First-principles data

stishovite (SiO2) [No. 136] by HSE06@PBE → calculated minimum direct band gap 7.694 eV [experimental value: optical gap 8.75 eV (single crystal, 290 K, optical absorption threshold)]
CdCl2-type MgCl2, biaxially strained by +2% in the (0001) plane by PBE+D3(BJ) → lowest zone-center optical phonon frequency (negative if imaginary) 154.2 1/cm, mean high-frequency relative permittivity 2.844
ordered Hf0.75Ti0.25O2 [No. 10] by PET-MAD-S 1.6 (machine-learned potential) → average volume per atom 12 Å^3/atom
ScVZn2 [No. 123], at the lattice parameters of ScVCu2 by DFT-LDA → N(E) within ~0.2 eV of EF 0.910 states/eV per atom, Fermi-surface average of vF 1.611 10⁵ m/s
ordered Mg0.5Zn0.5O [No. 160] by DFT (PBEsol) → calculated band-gap energy 1.6 eV [experimental value: Mg0.5Zn0.5O (alloy): band gap 4.5 eV (film, metastable solid solution)]
Rb2SnAs2 [No. 72], at the lattice parameters of Cs2SnAs2 by SCAN → calculated minimum direct band gap 1.064 eV
ordered Hf0.25Ti0.75O2 [No. 71] by HSE06 hybrid DFT → calculated minimum direct band gap 3.671 eV
BaPbHf2O6 [No. 25], uniaxial strain ε = +0.8% along [001] by DFT (PBEsol) (remark: doubtful) → hole effective mass (harmonic mean over directions) 1.504 m₀